First-principles data

| crystal | space group | case | method | remark | result | expt. |
|---|---|---|---|---|---|---|
| Fe4Co4PtNi | Amm2 | at 5 GPa | DFT (PBEsol) | - | largest single-site spin moment (m_max) 2.570 Bohr magnetons | - |
| intermetallic TiCo | #221 | uniaxial ε_[111] = -3.6%, ε⊥ = 0 | WC | doubtful | largest single-site spin moment (m_max) 0.681 Bohr magnetons; strain energy 6.730 meV per atom | - |
| LiCe2RuO6 | C2/m | - | r2SCAN meta-GGA | - | largest single-site spin moment (m_max) 1.092 Bohr magnetons | - |
| NaCrTe₂ (sodium chromium telluride) | #164 | - | PBEsol+U+SOC | - | largest single-site spin moment (m_max) 3.590 Bohr magnetons; maximum absolute local orbital moment 0.037 Bohr magnetons | - |
| C₈H₂₈F₆N₂O₄V₂ | #2 | at a pressure of 2 GPa | r²SCAN+D3(BJ) | - | largest single-site spin moment (m_max) 0.790 Bohr magnetons | - |
| RbFeI₃ (rubidium iron iodide) | #194 | ↑↑↓↓ spin order | HSE06 hybrid DFT | - | largest single-site spin moment (m_max) 3.556 Bohr magnetons | - |
| LaMnWO₆ (lanthanum manganese tungsten oxide) | #9 | - | r2SCAN meta-GGA | - | largest single-site spin moment (m_max) 3.730 Bohr magnetons | - |
| CsVCl3 | P63/mmc | - | PBEsol+SOC | - | largest single-site spin moment (m_max) 2.066 Bohr magnetons; maximum absolute local orbital moment 0.033 Bohr magnetons | ordered moment = 1.9 μB (CsNiCl3 type, single crystal, for V, extrapolated to 0 K) |
| La₂ZnIrO₆ (lanthanum zinc iridium oxide) | #14 | at a pressure of 5 GPa | r2SCAN meta-GGA | - | largest single-site spin moment (m_max) 0.635 Bohr magnetons | La2ZnIrO6 (monoclinic double perovskite, P21/c) at ambient pressure: ordered moment = 0.87 μB (for Ir, 1.8 K, neutron powder diffraction) |
| Mn₃Hg₃S₄Te₂ | #156 | keeping the Zn₃Hg₃S₄Te₂ lattice | HSE06 hybrid DFT | - | largest single-site spin moment (m_max) 4.520 Bohr magnetons | - |
| CsScFe₂F₁₀ (cesium scandium iron fluoride) | #51 | - | PBE+U | - | largest single-site spin moment (m_max) 4.420 Bohr magnetons | - |
| BaFe₄O₇ (barium iron oxide) | #176 | - | HSE12 | not the ground state | largest single-site spin moment (m_max) 4.256 Bohr magnetons | - |